Simulation summary

We ran rev-vdW-DF2 on CuS2 (copper disulfide) [Cmcm] (at 20 GPa) and found that its computed band gap is 0.0 eV. Measurements on CuS2 (Pa-3) at ambient pressure find a band gap of 0 eV (a metal, no gap).

We ran DFT-PBEsol on 6H-silicon carbide [P6_3mc] (started as P63mc (form 1)) and found that its computed band gap is 1.9 eV. As measured, it has a band gap of 3.03 eV (6H).

When a sheet of HfZrS4 (-3% biaxial strain in its plane) is calculated with DFT-r2SCAN, the computed band gap is 1.2 eV.

We ran DFT-PBE on IrPdSi2 [Pmn21] (+3% biaxial strain in the (001) plane) and found that its computed band gap is 0.0 eV.

When YAlO3 (yttrium orthoaluminate) [I4/mcm] is calculated with HSE06@PBE, the computed band gap is 5.5 eV.

We ran DFT-HSE06 on cristobalite-type boron phosphate [I-4] and found that its computed band gap is 9.4 eV.

We ran DFT (LDA) on AlGa2InO6 [Cm] and found that its computed band gap is 2.1 eV.

When Pb2ZrGeO6 [Amm2] is calculated with r²SCAN+rVV10, the computed band gap is 3.0 eV.

When Ni2Co2Ti3Si5 [Pmm2] (+1% biaxial strain in the (001) plane) is calculated with DFT-r2SCAN, the computed band gap is 0.0 eV.

We ran PBE0 on MoWSi4 [P2] (+0.5% biaxial strain in the (100) plane) (remark: doubtful: the step to a band edge, which was taken from another method's bands, may not hold here) and found that its computed band gap is 1.0 eV.

We ran HSE06+D3(BJ)-ATM on In2O3 (indium oxide) [Pbcn] and found that its computed band gap is 2.5 eV. Measurements on In2O3 (cubic, Ia-3) find a band gap of 2.8 eV.

When Fe5B2P [I4/mcm] (+4.5% biaxial strain in the (001) plane, other dimensions held) is calculated with DFT-PBEsol, the computed band gap is 0.0 eV.